Formula; Space group; Theory; Volume [Å3/atom]; experiment
Pd8GaAs2; Immm, orthorhombic; r2SCAN meta-GGA; 15.3; -
Sc10Sn3Te3; P-62m, hexagonal; r2SCAN meta-GGA; 23.1; -
Mg30NiCrO32; P4/mmm, tetragonal; r2SCAN+U; 9.3; -
SrIrSiO6; P312; r2SCAN meta-GGA; 12.8; -
Na2Re3S6; C2/c, monoclinic; r2SCAN meta-GGA; 20.2; volume = 19.76 Å³/atom (diffraction)
Zr2CoIr; Amm2, orthorhombic; r2SCAN meta-GGA; 17.6; -
ZrPtAuIn; F-43m, cubic; r2SCAN meta-GGA; 18.7; -
TaAuZn2; P4mm, tetragonal; r2SCAN meta-GGA; 15.6; -
KSr3Cu4Cl12; R32, rhombohedral; r2SCAN+U+rVV10; 30.4; -
TaMo10; C2/m; r2SCAN meta-GGA; 15.8; -
RbTl(SH)2; I4/m, tetragonal; r2SCAN meta-GGA; 22.3; -
RbHg2InI4; P1, triclinic; r2SCAN+rVV10; 41.9; -